DFT results

- (11-21) hexagonal BiRhDy surface (space group P-62m): the study of adsorption in HSE06+D4 (starting from r2SCAN's structures) ΔE_H* (HSE06+D4) -0.72 eV
- IrO2 (space group Pa-3), neutral O vacancy, O-rich: r2SCAN energy of formation 4.06 eV
- orthorhombic In3Hf2Mg3 (space group Pmmm): r2SCAN shear modulus G 52 GPa, tensile modulus 128 GPa
- orthorhombic ordered HgTe0.8S0.2 (space group Imm2): r2SCAN+rVV10 density ρ 7.85 g/cm^3, E_compound − E_competing phases 21 meV per atom, E_coh per atom 1.84 eV per atom, Fermi-level density of states 0.01 per eV per atom
- FeLuO3 orthoferrite: r2SCAN compression modulus 198 GPa
- monoclinic Al6Ga16In8MgPoO48 (space group C2): HSEsol ΔEf -2.12 eV per atom
- LiIn2PSe2 (space group I-4m2), (001) surface: r2SCAN+rVV10 ionization potential 4.82 eV
- orthorhombic Al2GeTe (space group Pmc21): r2SCAN+rVV10 net magnetic moment μ 0.00 μB/atom
- orthorhombic Ti3GeO8 (space group C222): an optimally tuned hybrid with spin-orbit coupling calculated energy band gap 4.39 eV
- α-YPS: evGW0 from r2SCAN Eg^dir (evGW₀) 8.10 eV
- (012) orthorhombic NiCo2Ge2 surface (space group Pmma), non-spin-polarized: PBEsol surface energy 2.08 J/m²
- zincblende magnesium telluride, substitutional silver impurity at the magnesium site: the study of a defect (r2SCAN+rVV10, against HSE06's band edges, with one trapped carrier's self-interaction removed) defect formation energy at mid-gap under the most favorable growth conditions 0.27 eV
- orthorhombic PtZrSi (space group Pnma): r2SCAN ΔEf -1.24 eV per atom
- ZrVP (space group Pnma): PBEsol V/N 14.9 Å^3/atom; vs experimental value: volume 15.39 Å³/atom (diffraction)
- orthorhombic Hg2MgSe3 (space group Imm2): G0W0 from r2SCAN (with r2SCAN's spin-orbit coupling added) calculated lowest direct energy gap at the G0W0 level including spin–orbit interaction 0.96 eV, smallest vertical gap minus band gap by single-shot GW including spin-orbit effects 0.00 eV
- (011) orthorhombic AlHo2Si2 surface (space group Immm): r2SCAN surface energy 1.29 J/m²